Computed values

According to HSE06+D3, SiS2 (space group P21/c) has an E<sub>form</sub> of -0.7 eV atom⁻¹. In experiments on SiS2 (Ibam), the formation enthalpy is -0.88 eV/atom (298 K, thermochemical tables).
At the r²SCAN+rVV10 level, ordered Ga<sub>0.25</sub>Al<sub>0.75</sub>Sb (space group No. 215) shows an E<sub>form</sub> of -0.2 eV atom⁻¹.
At the r²SCAN+rVV10 level, Rb<sub>2</sub>Te<sub>3</sub> (space group No. 62) shows an E<sub>form</sub> of -0.9 eV atom⁻¹.
At the HSE level, Hf3GeO8 (space group I-42m) shows an E<sub>form</sub> of -3.1 eV atom⁻¹.